DFT results

PBEsol gives ZrCs2Cl6 [P-3m1] (+0.5% uniaxial deformation along [1-100]) (remark: without LO-TO splitting) a maximum zone-center phonon frequency (no LO-TO splitting) of 317 cm-1.
SevenNet-0 (machine-learned potential) predicts that Cd2BiSbO6 [R-3] (remark: without LO-TO splitting) has a maximum zone-center phonon frequency (no LO-TO splitting) of 601 cm-1.
HSE06 gives Mo3CrZrHf [R3m] (remark: without LO-TO splitting) a maximum zone-center phonon frequency (no LO-TO splitting) of 330 cm-1.
r2SCAN+rVV10 gives Ga2PdS4 [C2/m] (with the lattice vectors of FeGa2S4) (remark: without LO-TO splitting) a maximum zone-center phonon frequency (no LO-TO splitting) of 434 cm-1.
PET-OMat-S (machine-learned potential) predicts that Zn10AuPd [C2/m] (remark: without LO-TO splitting) has a maximum zone-center phonon frequency (no LO-TO splitting) of 187 cm-1.
r2SCAN gives 8H-SiC [P6_3mc] (+1.5% uniaxial deformation along [0001]) (remark: without LO-TO splitting) a maximum zone-center phonon frequency (no LO-TO splitting) of 938 cm-1. In the lab, unstrained SiC (3-layer polytype, F-43m) shows a highest zone-centre phonon of 795 cm⁻¹ (Raman).
r2SCAN predicts that PtFe2 [Cmmm] (remark: without LO-TO splitting) has a maximum zone-center phonon frequency (no LO-TO splitting) of 263 cm-1.
r2SCAN gives low cristobalite (SiO2) (-1% (100) biaxial strain) (remark: without LO-TO splitting) a maximum zone-center phonon frequency (no LO-TO splitting) of 1200 cm-1. In experiments on unstrained SiO2 (P41212), the highest zone-centre phonon is 1196 cm⁻¹ (powder, infrared spectroscopy).
r2SCAN gives B1 YN ([001]–[110] shear strain: +3.6%) (remark: without LO-TO splitting) a maximum zone-center phonon frequency (no LO-TO splitting) of 203 cm-1.
PET-OMat-S (machine-learned potential) gives ordered V2In0.5Ga0.5 [C2/m] (remark: without LO-TO splitting) a maximum zone-center phonon frequency (no LO-TO splitting) of 293 cm-1.
PBEsol predicts that Hg4Mg3S5Se2 [R3m] (remark: without LO-TO splitting) has a maximum zone-center phonon frequency (no LO-TO splitting) of 366 cm-1.
vdW-DF3-opt1 predicts that PbRhHfLi [F-43m] (remark: without LO-TO splitting) has a maximum zone-center phonon frequency (no LO-TO splitting) of 366 cm-1.
SevenNet-0 (machine-learned potential) gives CuAl2-type FeGe2 (+2.4% (110) biaxial strain) (remark: without LO-TO splitting) a maximum zone-center phonon frequency (no LO-TO splitting) of 167 cm-1.
r2SCAN predicts that Li2TiF6 [P-31m] (remark: without LO-TO splitting) has a maximum zone-center phonon frequency (no LO-TO splitting) of 605 cm-1.
PET-MAD-S 1.6 (machine-learned potential) predicts that Pt10RhIr [C2/m] (remark: without LO-TO splitting) has a maximum zone-center phonon frequency (no LO-TO splitting) of 195 cm-1.
rVV10 gives IrCrTe [Cmcm] ([010]–[001] shear strain: +3.6%) (remark: without LO-TO splitting) a maximum zone-center phonon frequency (no LO-TO splitting) of 323 cm-1.
GAM gives Ba2Zn2AsSbF2 [P4mm] (-1.5% uniaxial strain along [100], other dimensions held) (remark: without LO-TO splitting) a maximum zone-center phonon frequency (no LO-TO splitting) of 243 cm-1.
r2SCAN predicts that ordered In0.5Ga0.5N [R3m] (remark: without LO-TO splitting) has a maximum zone-center phonon frequency (no LO-TO splitting) of 701 cm-1.
r2SCAN predicts that ordered In0.75Al0.25P [I-42m] (with the lattice vectors of In3AlAs4) (remark: without LO-TO splitting) has a maximum zone-center phonon frequency (no LO-TO splitting) of 354 cm-1.
PBEsol gives BiNa2KBr6 [R3] (under biaxial strain of +1.6% in the (0001) plane, other dimensions fixed) (remark: without LO-TO splitting) a maximum zone-center phonon frequency (no LO-TO splitting) of 159 cm-1.
PBEsol gives InSbSe2 [R-3m] (remark: without LO-TO splitting) a maximum zone-center phonon frequency (no LO-TO splitting) of 142 cm-1.
PBEsol predicts that Sc4AsSb2Bi [P2/m] (-3.6% (001) biaxial strain) (remark: without LO-TO splitting) has a maximum zone-center phonon frequency (no LO-TO splitting) of 269 cm-1.
r2SCAN gives CrMoTa2 [Fm-3m] (remark: without LO-TO splitting) a maximum zone-center phonon frequency (no LO-TO splitting) of 246 cm-1.
PBEsol gives TaMnFeSn [F-43m] (remark: without LO-TO splitting) a maximum zone-center phonon frequency (no LO-TO splitting) of 287 cm-1.